We ran r2SCAN meta-GGA on anti-ReO3 Cu3N and found that its static dielectric constant is 12.9. We ran r2SCAN meta-GGA on WC-type NbN (P-6m2) and found that its volumetric mass density is 8.17 g/cm³, its energy above the convex hull of competing phases is 6 meV/atom, its energy of cohesion is 6.94 eV per atom and its D(EF) is 0.08 per eV per atom. As measured, NbN (NaCl type, Fm-3m) has a cohesive energy of 7.49 eV per atom. As measured, NbN (phase not stated) has a density of 8.4 g/cm³ (298 K). When K2MgSnS4 (P2/m, monoclinic) is calculated with r2SCAN meta-GGA, the magnetization M is 0.00 μB/atom. When Ba3Si2O4Te3 (R3m, rhombohedral) is calculated with r2SCAN meta-GGA, the magnetization M is 0.00 μB/atom. We ran r2SCAN, static, by perturbation theory on KPbLaF6 (P-6, hexagonal) and found that its static Kurtz–Perry effective NLO coefficient dKP is 0.25 pm/V and its maximum static SHG coefficient for parallel polarizations is 0.36 pm/V. We ran r2SCAN with spin-orbit coupling on KCaBi (P4/nmm, tetragonal) and found that its signed inversion gap at the r2SCAN level (positive if normal, negative if inverted) is 1.17 eV. We ran r2SCAN with independent particles and HSE06's gap on SnNb2O6 (C2/c) and found that its ion-clamped dielectric constant within the independent-particle approximation (IPA) is 5.94, its difference in optical absorption threshold between polarizations is 0.22 eV, its maximum theoretical power conversion efficiency (PCE) of a solar absorber layer 500 nm thick is 9.3 % and its optical absorption coefficient α at 589 nm is 0.00 per μm. We ran r2SCAN+rVV10 on galena (PbS) (Fm-3m) (remark: without LO-TO splitting) and found that its highest-frequency Γ mode without LO–TO splitting is 61 cm-1. Experiment gives it a highest zone-centre phonon of 65.04 cm⁻¹ (300 K, zone-centre TO phonon). We ran r2SCAN meta-GGA on K2AgPS4 (I-4, tetragonal) and found that its atomic volume is 25.8 Å³ per atom. We ran r2SCAN meta-GGA on La2BePdO6 (R-3, rhombohedral) and found that its volumetric mass density is 7.23 g/cm³, its energy above the convex hull of competing phases is 96 meV/atom and its energy of cohesion is 5.82 eV per atom. We ran r2SCAN meta-GGA on LaAcF6 (P-6m2, hexagonal) and found that its formation energy is -4.52 eV per atom. We ran GGA-PBEsol on CsRh2As2 (I4/mmm, tetragonal) and found that its calculated band-gap energy is 0.00 eV. When PbWO4 (Cc) is calculated with a calculation of effective masses (r2SCAN on HSE06's structure, without spin-orbit coupling), the ⟨mh*⟩ (r²SCAN) is 0.94 m0, the electron density-of-states effective mass is 5.28 m0, the lightest principal electron mass is 0.90 m0, the energy separation to the next conduction band at the CBM is 0.76 eV, the density of states effective mass of holes mdh is 1.22 m0 and the smallest principal effective mass of holes is 0.43 m0. When ordered Sn0.25Ge0.75Te (R3m, rhombohedral) is calculated with r2SCAN+rVV10, the atomic volume is 28.8 Å³ per atom. We ran r2SCAN meta-GGA on Ba2LaTe2I3 (Pbam, orthorhombic) and found that its volumetric mass density is 5.20 g/cm³, its energy above the convex hull of competing phases is 87 meV/atom and its energy of cohesion is 3.98 eV per atom. When Li2ZrN2 (P-3m1) is calculated with r2SCAN meta-GGA, the CV per unit volume at 298 K (r²SCAN, harmonic) is 2.91 MJ/(m³·K).